Computed values

tetragonal InTe [I4/mcm] (at 6 GPa) was studied in GGA-PBE, where its a-axis length equals 7.969 Å, its length of lattice vector c equals 6.986 Å, its calculated density equals 7.258 g/cm3, its average nearest-neighbor distance ⟨d_NN⟩ equals 2.965 Å, its shortest Te–X distance (X in the first shell) equals 2.831 Å and its maximum first-shell bond length around tellurium equals 2.831 Å. Experiment gives InTe (I4/mcm) at ambient pressure a density of 6.29 g/cm³ (298 K). Experiment gives InTe (TlSe type (B37), I4/mcm) at ambient pressure a = 8.42, c = 7.12 Å. Within GGA-PBEsol, TiO2(B) [C2/m] (+1.5% uniaxial strain along [010]) is found to have an a-axis length of 12.10 Å, a b of 3.790 Å, a length of lattice vector c of 6.513 Å, a calculated density of 3.710 g/cm3, an average nearest-neighbor distance ⟨d_NN⟩ of 1.859 Å and a shortest Ti–X distance (X in the first shell) of 1.769 Å. Experimentally, TiO2 (C2/m) has a = 12.179, b = 3.741, c = 6.525 Å (powder, diffraction, on the paper's own axes). Experimentally, unstrained TiO2 (TiO2(B), monoclinic, C2/m) has a density of 3.73 g/cm³. Within GGA-PBEsol, orthorhombic BaSrZr2O6 [#38] (-0.5% equibiaxial strain in (001)) is found to have an a-axis length of 8.276 Å, a b of 5.854 Å, a length of lattice vector c of 5.921 Å, a calculated density of 5.828 g/cm3, an average nearest-neighbor distance ⟨d_NN⟩ of 2.206 Å and a shortest Zr–X distance (X in the first shell) of 2.048 Å. Within GGA-PBE, Ni3SnPbS2 [R-3m] (+2% biaxial strain in the (0001) plane) is found to have an a-axis length of 5.638 Å, a length of lattice vector c of 13.71 Å, a calculated density of 7.473 g/cm3, an average nearest-neighbor distance ⟨d_NN⟩ of 2.368 Å, a shortest Pb–X distance (X in the first shell) of 2.805 Å and a maximum first-shell bond length around lead of 2.805 Å. tetragonal Pb2MgMoO6 [#87] was studied in GGA-PBE, where its a-axis length equals 5.641 Å, its length of lattice vector c equals 8.113 Å, its calculated density equals 8.112 g/cm3, its average nearest-neighbor distance ⟨d_NN⟩ equals 2.091 Å and its shortest Pb–X distance (X any atom) equals 2.623 Å. orthorhombic MgGdAl2 [#62] was studied in PBE+U, where its a-axis length equals 7.388 Å, its b equals 4.404 Å and its length of lattice vector c equals 10.82 Å. Within LDA, trigonal GaAl2P2Sb [#156] is found to have an a-axis length of 3.990 Å, a length of lattice vector c of 9.861 Å, a calculated density of 3.754 g/cm3 and an average nearest-neighbor distance ⟨d_NN⟩ of 2.395 Å. Within GGA-PBEsol, orthorhombic W3MoO12 [#38] ([100] axis strained uniaxially by -3%) is found to have an a-axis length of 5.162 Å, a b of 10.80 Å, a length of lattice vector c of 7.927 Å, a calculated density of 6.306 g/cm3, an average nearest-neighbor distance ⟨d_NN⟩ of 1.819 Å and a shortest O–X distance (X in the first shell) of 1.729 Å. Within r²SCAN, rhombohedral TaNb6N7 [#148] (at 3 gigapascals) is found to have an a-axis length of 8.298 Å, a length of lattice vector c of 7.512 Å, a calculated density of 9.301 g/cm3, an average nearest-neighbor distance ⟨d_NN⟩ of 2.137 Å, a shortest Ta–X distance (X in the first shell) of 2.113 Å and a maximum first-shell bond length around tantalum of 2.113 Å. 1T-SnSSe was studied in PBE+D3(BJ), where its a-axis length equals 3.749 Å, its length of lattice vector c equals 5.896 Å, its calculated density equals 5.316 g/cm3 and its average nearest-neighbor distance ⟨d_NN⟩ equals 2.640 Å. Within GGA-PBE, monoclinic CuGaAsCl [#9] ([010] axis strained uniaxially by +1.5%) is found to have an a-axis length of 8.490 Å, a b of 8.018 Å, a length of lattice vector c of 6.995 Å, a calculated density of 4.145 g/cm3, an average nearest-neighbor distance ⟨d_NN⟩ of 2.349 Å and a shortest Cl–X distance (X in the first shell) of 2.314 Å. cadmoselite (CdSe) was studied in GGA-PBEsol, where its a-axis length equals 4.296 Å, its length of lattice vector c equals 7.013 Å, its calculated density equals 5.672 g/cm3, its average nearest-neighbor distance ⟨d_NN⟩ equals 2.629 Å, its shortest Se–X distance (X in the first shell) equals 2.629 Å and its maximum first-shell bond length around selenium equals 2.634 Å. Experimentally, CdSe (P63mc) has a = 4.3, c = 7.01 Å (wurtzite, 300 K) and a density of 5.66 g/cm³.